Simulation summary

Q: What does r2SCAN meta-GGA give for trigonal Ta3UC2N2 in #164?
A: The average volume per atom is 12 A^3/atom.

Task: estimate the r2SCAN meta-GGA result for YZn9 in P6/mmm (no spin).
Answer: calculated VBM–CBM gap 0.0 eV

Q: What does r2SCAN+D4 give for triclinic H3IO2 in #1?
A: The average volume per atom is 15 A^3/atom.

Task: estimate the r2SCAN meta-GGA result for monoclinic SnTiO4 in #13.
Answer: G 97 GPa and E 253 GPa

Q: What does r2SCAN+U give for rhombohedral NiAgAsO4 in #148?
A: The calculated VBM–CBM gap is 2.1 eV.

Experiment gives GaN (P63mc) a formation enthalpy of -0.81 eV/atom (298 K, thermochemical tables).
Task: estimate the r2SCANh result for trigonal gallium(III) nitride (GaN) in #156.
Answer: E_f -0.7 eV per atom

Task: estimate the r2SCAN+U result for monoclinic MnZnO2 in #8.
Answer: calculated VBM–CBM gap 0.9 eV

Task: estimate the r2SCAN meta-GGA result for monoclinic potassium disulfate (K2S2O7) in #5.
Answer: total magnetic moment per atom 0.0 μB per atom

Task: estimate the HSEsol result for Na2SiN2 in Ibam.
Answer: average volume per atom 12 A^3/atom

Task: estimate the HSE06 hybrid DFT result for KVMoF6 in F-43m.
Answer: calculated smallest direct gap 3.72 eV and calculated density 3.56 g/cm^3

When BaTiO3 (P4mm) is measured, the formation enthalpy is -1659.8 kJ/mol, or -3.4405 eV/atom (298 K).
Task: estimate the r2SCAN meta-GGA result for orthorhombic barium titanium oxide (BaTiO3) in #36.
Answer: E_f -3.4 eV per atom

Task: estimate the a fit to the RPA's screening (on r2SCAN's bands) result for MgH(BH4) in P61.
Answer: screening wavenumber 1.13 Å⁻¹